Calculated properties

monoclinic C₁₀Br₈N₂ (P2₁/c) / SevenNet-0+D3(BJ) (machine-learned potential) / K0: 13 GPa
tetragonal AgIn₂PSe₂ (I4̄m2) / PBEsol+D3(BJ) / calculated electronic band gap: 0.00 eV
trigonal CuIF₆ (P3m1) / PBEsol+DMFT / largest local d moment surviving at long times in the paramagnet: 0.956 μB / max. instantaneous d moment: 0.995 μB
Al4GaN4As (I-4m2) / PBEsol (remark: doubtful) / spectral reflectance at 589 nm: 8.508 % / refractive index n (λ = 589 nm): 1.791 / extinction coefficient κ (λ = 589 nm): 0.202
B27 iron monoboride / PBEsol / cell volume per atom: 7.8 Å^3/atom [observed: volume = 8.23 Å³/atom (300 K, diffraction)]
K2InGaSb2 (Cm) / LDA / cell volume per atom: 31.9 Å^3/atom
tetragonal Mg₃NiAu₂ (P4/mmm) / LDA / cell volume per atom: 15.5 Å^3/atom
monoclinic molybdenum tetrabromide (MoBr₄) (C2/m), under uniaxial strain of -0.8% in the [001] direction / HISS / magnetic moment: 0.20 μB/atom
monoclinic C₄H₄Cl₂HgN₂O (P2₁/c), 6 GPa / r2SCAN+rVV10 / electron band mass: 1.43 m₀
Ba2TiTaO6 (Fm-3m), at 1.5 GPa / PBEsol / DOS within ~0.2 eV of EF: 0.205 states/eV per atom
tetragonal BaSrCa₄P₂Bi₂ (P4mm), 0% unlike-species pairs, P4mm ordering / SevenNet-0 (machine-learned potential) / cell volume per atom: 36.8 Å^3/atom
tetragonal Cu₄MnTe₄ (I4̄2m) / PBEsol / K0: 62 GPa
PbTa2O6 (P4/mmm) / r²SCAN / formation energy per atom: -2.76 eV atom⁻¹
monoclinic Ba₂MnP₂O₈ (C2/m) / GAM / largest local magnetic moment (spin contribution): 4.540 μB
ZnScPdNi (F-43m) / r²SCAN / cell volume per atom: 14.7 Å^3/atom
trigonal Bi₂CF₂ (P3̄m1), lattice fixed to that of Y₂CF₂ / SevenNet-0 (machine-learned potential) / VRH shear modulus G: 29.71 GPa / aggregate Young's modulus Y (VRH): 82.80 GPa / single-crystal elastic constant C11: 171.2 GPa / single-crystal elastic constant C12: 120.0 GPa / single-crystal elastic constant C13: 109.5 GPa / single-crystal elastic constant C33: 153.4 GPa
TiCuAl (Imma) / EAM (force field) (remark: without LO-TO splitting) / highest Γ-point phonon frequency: 429 cm⁻¹
monoclinic YbPt₅ (Cm), -2% equibiaxial strain in (001) / SevenNet-l3i5 (machine-learned potential) (remark: doubtful: the cells may differ in a second way, such as a distortion that only some of them made, so their differences needn't come from the stated change) / total energy per atom referenced to zero strain: -9.235 meV atom⁻¹ / average in-plane stress (tensile positive): -5.923 GPa
hexagonal PuIr₃B₂ (P6/mmm) / PBEsol / single-crystal elastic constant C13: 206.3 GPa / single-crystal elastic constant C33: 426.8 GPa / single-crystal elastic constant C44: 158.2 GPa / largest local magnetic moment (spin contribution): 4.798 μB / Poisson's ratio (Hill): 0.284 / longitudinal wave velocity of the polycrystalline aggregate: 5.064 km/s
tetragonal GdBi₂O₄Cl (P4/mmm), -2% equibiaxial strain in (001) / PBEsol / cell volume per atom: 16.2 Å^3/atom [observed: unstrained GdBi2O4Cl (P4/mmm): volume = 16.75 Å³/atom (diffraction)]
orthorhombic FePd₃B₄ (Pmm2), spin spiral with a rotation angle of 120° / AM05 / largest local magnetic moment (spin contribution): 1.194 μB
hcp platinum (P6₃/mmc) / LDA / calculated electronic band gap: 0.00 eV [observed: Pt (phase not stated): band gap = 0 eV (a metal, no gap)]
orthorhombic CsLaCdTe₃ (Cmcm), under uniaxial strain of +1.5% in the [100] direction / PBEsol / calculated smallest valence-to-conduction band gap at the same k-point: 1.676 eV
As7PS12 (Pm), on the lattice of Sb7PS12 / HSE06+D3 / calculated smallest valence-to-conduction band gap at the same k-point: 1.474 eV
monoclinic RhCu₄Al₅ (C2/m) / r²SCAN / DOS within ~0.2 eV of EF: 0.261 states/eV per atom / VRH shear modulus G: 76.52 GPa / aggregate Young's modulus Y (VRH): 193.5 GPa / Poisson's ratio (Hill): 0.264 / longitudinal wave velocity of the polycrystalline aggregate: 6.377 km/s / transverse elastic wave velocity in the polycrystal: 3.609 km/s
rhombohedral Sb₄SSeTe₄ (R3m) / HSE06 / calculated electronic band gap: 0.22 eV
monoclinic Si₂H₂Cl₄ (P2₁/c) / r2SCAN+rVV10 / calculated smallest valence-to-conduction band gap at the same k-point: 4.964 eV
Sn3S2Se4 (P3m1) / PBEsol+D3(BJ) / electron band mass: 0.34 m₀
In2Ga2STe5 (Cm) / LDA (remark: doubtful: it includes the strain energy of another functional's geometry) / formation energy per atom: -0.29 eV atom⁻¹
tetragonal V₃Ta₂Al (P4/mmm) / HSE06 / formation energy per atom: -0.09 eV atom⁻¹
tetragonal lithium superoxide (LiO₂) (P4₂/mnm) / LDA / DOS within ~0.2 eV of EF: 0.862 states/eV per atom / ΔE relative to Pnnm: 235.0 meV atom⁻¹
half-Heusler ErNiSb (F4̄3m), +2% equibiaxial strain in (110) / PBEsol / theoretical density: 9.224 g/cc / mean NN distance: 2.701 Å / shortest Er–neighbor distance in the first coordination shell: 2.717 Å / longest center-to-vertex distance in the Er coordination polyhedron: 2.744 Å / lattice strain perpendicular to the (110) planes: -1.493 %